Computed values

Formula & Space group & System & Functional & Remark & Result & measured \\
\hline
CaGe2Zn2 & No. 139 & - & r2SCAN, for the best-conducting or the mean polarisation & above a zero of ε1 at 0.94 eV that is too damped to count & energy of the lowest plasmon for the best-conducting or the mean polarisation 14.25 eV & - \\
BBe3F16K4Li3 & No. 143 & - & HSE06 hybrid DFT & - & calculated band gap 8.14 eV & - \\
B2CaO4(I) & - & compare: structure & DFT-LDA & - & volume in LDA 10.43 Å³ per atom; formation energy in LDA -3.010 eV per atom & volume 10.98 Å³/atom (diffraction), formation enthalpy -2077 kJ/mol (298 K) \\
chalcopyrite CuGaS2 & - & - & r2SCAN meta-GGA & - & energy of formation -0.71 eV/atom & - \\
LuNiSn4 & No. 63 & species: O2 & r2SCAN meta-GGA & - & energy given off on taking up O2 10.78 eV per molecule; mass that the first step takes up as O2 3.4 % & - \\
BaGaSn & P3m1 & - & r2SCAN meta-GGA & - & density 5.64 g/cm³; energy above competing phases 9 meV/atom; cohesive energy 3.38 eV/atom; states at Fermi level 0.43 per eV per atom & - \\
BeN2Sn & No. 33 & - & r2SCAN meta-GGA & - & density 5.91 g/cm³; energy above competing phases 57 meV/atom; cohesive energy 4.62 eV/atom & - \\
Ac2CoFeO6 & No. 225 & - & r2SCAN+U & - & largest atomic moment 3.91 μB; magnetisation 0.00 T; lead of parallel spins over the best other order -1 meV per magnetic atom & - \\
Ca3O6W & No. 14 & - & DD-r2SCANH with spin-orbit coupling & - & calculated band gap 5.65 eV & band gap 3.6 eV (powder, diffuse reflectance) \\
InS2Y & No. 166 & - & DFT (PBE) & - & calculated band gap 1.08 eV & - \\
Be2H8K2Sr & No. 166 & - & r2SCAN, of the electrons alone, at long wavelengths & - & refractive index 1.756; birefringence 0.051 & - \\
CaPd2Ti & No. 123 & - & r2SCAN meta-GGA & - & product of λ and the phonons' mean square energy in r2SCAN 92 meV²; logarithmic mean energy of the phonons that couple in r2SCAN 13.2 meV & - \\